Crystal, Space group, System, Functional, Formation enthalpy [eV atom⁻¹], experiment
MgCrSi, P4/nmm, -, PBEsol, -0.12, -
Gd2SnO5, Cm, -, r2SCAN+rVV10, -3.09, -
ζ-V2O5, C2/m, -, r²SCAN, -2.46, "V2O5 (Pmmn): formation enthalpy = -1550 kJ/mol (298 K, Kubaschewski thermochemical tables)"
Sb3Te7, P1, -, r2SCAN+rVV10, -0.06, -
ThNi2Al3, P6/mmm, -, r²SCAN, -0.67, -
AgCo2InTe6, Cm, -, r2SCAN+rVV10, -0.10, -
Ag2Nb2S5, P21/m, -, r2SCAN+rVV10, -0.86, -
RuV2O7, Cmcm, -, r2SCAN+rVV10, -2.08, -
Zn5O4, P-4m2, -, r²SCAN, -1.42, -
YIrB, P63mc, -, r²SCAN, -0.73, -
Co2NiCu3As3, P4/nmm, -, r2SCAN+rVV10, -0.08, -
Ag5S3, Amm2, -, r2SCAN+rVV10, -0.08, -
Th3Mo2Os5, P-1, -, r²SCAN, -0.14, -
CaY4ON4, I4/m, -, r²SCAN, -2.17, -
AlTiS3, I41/amd, -, r2SCAN+U+rVV10, -1.38, -
AlGe5, R-3m, -, r²SCAN, 0.06, -
LaAg3Sb2, P4/nmm, -, r2SCAN+rVV10, -0.56, -
Li2MoTe3, P1, -, r²SCAN, -0.67, -
Sc4B3Bi, P321, -, r²SCAN, -0.60, -
WNiCu2, P-3, -, r²SCAN, 0.05, -
Sn2WO4, P42/mcm, -, r2SCAN+rVV10, -1.58, -
LaMg2MnGaP4, P21/c, -, r2SCAN+rVV10, -0.81, -
Mg2WSe4, Cm, -, r2SCAN+rVV10, -1.04, -
Ac2NI3, P-1, no spin, vdW-DF-cx, -1.62, -